Calculated properties

* Ag2HgSnS2Se2 in Fmm2: PET-OMat-S (machine-learned potential) modulus of rigidity (Hill average) 14.52 GPa, isotropic Young's modulus in the Voigt–Reuss–Hill (VRH) scheme 39.36 GPa, Hill-averaged Poisson ratio 0.356, v_L (polycrystal) 3.348 km/s, speed of sound (shear waves, polycrystal) 1.585 km/s, Θ_D (elastic) 176.6 K
* HfZrCN in I41md: HISS calculated bandgap 0.00 eV
* FeCo2Ga in Fm-3m, uniaxial strain ∥ [111]: -0.75%: SCAN+rVV10 calculated bandgap 0.00 eV [experiment: unstrained FeCo2Ga (Fm-3m): band gap = 0 eV (metallic, no gap)]
* Na2CuGaF6 in C2/m: PBEsol conduction-band effective mass 0.75 m0
* zinc blende magnesium selenide, (001) in-plane biaxial strain of +1.2%: PBEsol (remark: without LO-TO splitting) highest phonon wavenumber at q = 0 (without LO–TO splitting) 271 1/cm
* Hg4BeSe4Te in Imm2: PBEsol (remark: without LO-TO splitting) highest phonon wavenumber at q = 0 (without LO–TO splitting) 434 1/cm
* TiTaNb2 in F-43m: rVV10 DOS near E_F (about ±0.2 eV) 1.867 states/eV per atom, mean magnitude of the group velocity on the Fermi surface 3.982 10⁵ m/s
* SiSn in Cm: r²SCAN (remark: without LO-TO splitting) highest phonon wavenumber at q = 0 (without LO–TO splitting) 458 1/cm